Calculated properties

[PBEsol] N-melilite (Y2Si3O3N4): calculated energy gap = 2.74 eV
[HSE06] CsKAgNbS4 in C2/c, no. 15: calculated energy gap = 3.14 eV
[HSE06] Re3As7 in Im-3m, no. 229: calculated energy gap = 0.00 eV
[HSE06] CuV2O6 in Cmce, no. 64: calculated energy gap = 2.58 eV
[r2SCAN] Ti2GaC MAX phase: calculated energy gap = 0.00 eV
[r2SCANh] Ca17HgSb6(BO3)6 in P31m, no. 157: calculated energy gap = 1.78 eV
[HSE06] Ac2SnO in P3_121, no. 152: calculated energy gap = 0.41 eV
[DD-RSH-CAM with spin-orbit coupling] CaTeO4 in Pbcn: calculated energy gap = 6.41 eV
[DD-r2SCANH with spin-orbit coupling] KAsF6 in R-3, no. 148: calculated energy gap = 12.64 eV
[PBEsol] Lu2YSiC in Cmcm, no. 63: calculated energy gap = 0.00 eV
[HSE06] Tb6PtI10 in P-1, no. 2 (remark: 4f levels left out): calculated energy gap = 1.06 eV
[r2SCAN+rVV10] WSeS in Pnnm, no. 58: calculated energy gap = 1.09 eV [lab value: WSeS (P3m1): optical gap = 1.9 eV (film, 1 layer, 0 K, photoluminescence)]
[r2SCANh] Cu4Mg8Al3SiSe16 in P1, no. 1: calculated energy gap = 1.49 eV
[DD-r2SCANH with spin-orbit coupling] PbGaF7 in C2/m: calculated energy gap = 5.94 eV
[HSE06] Al2CS in Pna21: calculated energy gap = 3.65 eV
[HSE06] VSbO5 in P212121: calculated energy gap = 3.88 eV